orthorhombic ZnSiN2 (Pna2_1), at 15 GPa
functional: DFT-LDA
effective mass of electrons: 0.39 mₑ

MoAsI (Pnma), +0.5% biaxial strain in the (001) plane
functional: PBE+D3(BJ)
V/N: 22.3 A^3/atom

ordered In0.5Ga0.5Te, 2D form
functional: PET-MAD-S 1.6+D3(BJ) (machine-learned potential)
remark: without LO-TO splitting
top zone-centre optical mode: 250 cm-1

Fe2SiO4 (I-42m)
functional: DFT-LDA
remark: not the ground state
V/N: 11.3 A^3/atom
lab value: Fe2SiO4 (Pnma): volume 10.94 Å³/atom (153 K, diffraction)

MgSiN2 (R3m), -3% biaxial strain in the (0001) plane
functional: PET-OMat-S+D3(BJ) (machine-learned potential)
V/N: 10.2 A^3/atom

corderoite (Hg3S2Cl2) (I2_13)
functional: PBE+D3(BJ)
lowest optical phonon frequency at Γ (imaginary shown as negative): 29.65 cm-1

MgHg4S5 (I-4)
functional: PET-MAD-S 1.6 (machine-learned potential)
c44: 20.94 GPa
Poisson's ratio (Voigt–Reuss–Hill average): 0.387
aggregate compressional wave velocity V_P: 3.351 km/s
transverse sound velocity v_t of the polycrystalline aggregate: 1.438 km/s
elastic Debye temperature θ_D: 164.5 K

ordered WS0.5Se1.5 (P-6m2), -1% uniaxial strain along [11-20]
functional: GFN1-xTB (tight binding)
energy difference ΔE with respect to the unstrained lattice: 1.093 meV atom⁻¹
uniaxial normal stress (compression negative): -1.931 GPa

Zn6S5Se (P3m1), -2% biaxial strain in the (0001) plane
functional: SevenNet-l3i5 (machine-learned potential)
energy difference ΔE with respect to the unstrained lattice: 7.204 meV atom⁻¹
mean in-plane stress σ_∥ (positive = tensile): -2.842 GPa

YNbCS (R3m), at 3 GPa
functional: DFT (PBE)
N(E) within ~0.2 eV of E_F: 0.272 states/eV per atom
mean carrier speed at the Fermi energy: 3.254 10⁵ m/s

YbC6 (P6_3/mmc), -1.5% biaxial strain in the (0001) plane
functional: PET-OMat-S (machine-learned potential)
energy difference ΔE with respect to the unstrained lattice: 11.67 meV atom⁻¹
mean in-plane stress σ_∥ (positive = tensile): -12.98 GPa

Cd2AsCl (R-3m)
functional: DFT (PBE)
unit-cell edge length a: 4.143 Å
c-axis length: 19.88 Å
crystal density: 5.651 g/cc
avg. NN distance r_NN: 2.842 Å